Simulation summary

At the GFN1-xTB (tight binding) level, GeSi2 (#8) (under uniaxial strain of +1% in the [010] direction) shows a V/N of 22.8 Å3/atom.
According to MACE-MPA-0 (machine-learned potential), BaHgO2 (#152) has a V/N of 23.8 Å3/atom. Experiment gives BaHgO2 (P6322) a volume of 20.59 Å³/atom (diffraction).
At the DFT (PBEsol) level, Ag5CuSn2 (Pm) (-0.5% uniaxial strain along [100]) shows a V/N of 17.5 Å3/atom.
At the DFT (PBEsol) level, Pb6Hg2S3Se5 (#6) shows a V/N of 27.0 Å3/atom.
According to PBE+D3(BJ), W3ReS4Se4 (P3m1) has a V/N of 18.4 Å3/atom.
At the PET-OMat-S (machine-learned potential) level, RuCo2Si6 (#139) shows a V/N of 13.7 Å3/atom.
According to DFT (r2SCAN), In2GaAsSb2 (Pmn21) (-1.2% uniaxial strain along [100]) has a V/N of 30.6 Å3/atom.
According to SevenNet-l3i5 (machine-learned potential), H3Cu2O3Br (#166) has a V/N of 11.4 Å3/atom.
According to PET-OMat-S (machine-learned potential), Co (Im-3m) has a V/N of 11.0 Å3/atom. Measurements on Co (Fm-3m) find a volume of 11.17 Å³/atom (diffraction).
According to DFT (r2SCAN), Sr2CrO4 (#69) (remark: not the ground state) has a V/N of 13.0 Å3/atom. Experiment gives Sr2CrO4 (Pna21) a volume of 14.80 Å³/atom (diffraction).
At the DFT (PBEsol) level, D022 TaGa3 (biaxial ε∥ = +2%, (001) plane) shows a V/N of 16.0 Å3/atom. As measured, unstrained TaGa3 (I4/mmm) has a volume of 16.05 Å³/atom (diffraction).
At the rSCAN level, BiSe (#225) (external pressure of 3 GPa) shows a V/N of 27.5 Å3/atom. Measurements on BiSe (Fm-3m) at ambient pressure find a volume of 26.87 Å³/atom (diffraction).
According to MACE-MPA-0 (machine-learned potential), Ni3Au3Sn2 (#187) has a V/N of 16.6 Å3/atom.
According to PET-OMat-S (machine-learned potential), MnNiF4 (Cmmm) (-1.6% uniaxial strain along [100]) has a V/N of 12.5 Å3/atom.
At the PET-OMAD-S (machine-learned potential) level, Sn3GeSi2N8 (#5) (under uniaxial strain of +1.6% in the [010] direction) shows a V/N of 12.5 Å3/atom.
According to DFT (PBEsol), SnGeTe2 (#166) (biaxial ε∥ = +2.4%, (0001) plane) has a V/N of 29.1 Å3/atom.
At the PET-MAD-S 1.6 (machine-learned potential) level, InBAl2N4 (#156) shows a V/N of 10.5 Å3/atom.
According to DFT (PBEsol), wurtzite InSb (#186) has a V/N of 34.6 Å3/atom. In experiments on InSb (F-43m), the volume is 34.12 Å³/atom (diffraction).
At the DFT (r2SCAN) level, HfP2S6 (#43) (biaxial ε∥ = -1%, (001) plane) shows a V/N of 27.0 Å3/atom.
According to MACE-MPA-0 (machine-learned potential), Ta2AuLi (#47) has a V/N of 16.4 Å3/atom.
At the PET-OMat-S (machine-learned potential) level, Sn2SSe (#74) shows a V/N of 26.4 Å3/atom.
At the PBE+U level, Rb2Co3SnF12 (#166) shows a V/N of 17.2 Å3/atom.
At the DFT (PBE) level, ZrTiSi4 (#22) shows a V/N of 15.5 Å3/atom.
At the PET-OMat-S (machine-learned potential) level, PtPdSi2 (#31) (biaxial ε∥ = -1%, (001) plane) shows a V/N of 15.1 Å3/atom.
At the MS2 level, NiAs-type NbS (P63/mmc) (+2% biaxial strain in the (0001) plane) shows a V/N of 15.8 Å3/atom. Experiment gives unstrained NbS (P63/mmc) a volume of 15.42 Å³/atom (diffraction).
At the DFT (PBE) level, LiGe3O4 (#65) (external pressure of 20 GPa) shows a V/N of 10.4 Å3/atom.
At the DFT (r2SCAN) level, rhombohedral perovskite LaAlO3 shows a V/N of 10.9 Å3/atom. Experimentally, LaAlO3 (R-3c) has a volume of 11.05 Å³/atom (diffraction).
At the DFT (PBEsol) level, Al3PAs2 (#156) shows a V/N of 22.1 Å3/atom.
At the PBE+U level, SrSb2Fe2O7 (R32) shows a V/N of 18.0 Å3/atom.
At the DFT (PBEsol) level, Cs3ZnCl5 (I4/mcm) shows a V/N of 33.2 Å3/atom. As measured, Cs3ZnCl5 (I4/mcm) has a volume of 34.39 Å³/atom (292 K, diffraction).
According to CHGNet 0.3.0 (machine-learned potential), VS2 (#205) (biaxial ε∥ = -2%, (001) plane) has a V/N of 15.7 Å3/atom.
According to DFT (PBEsol), NbMoN2 (#156) has a V/N of 12.3 Å3/atom.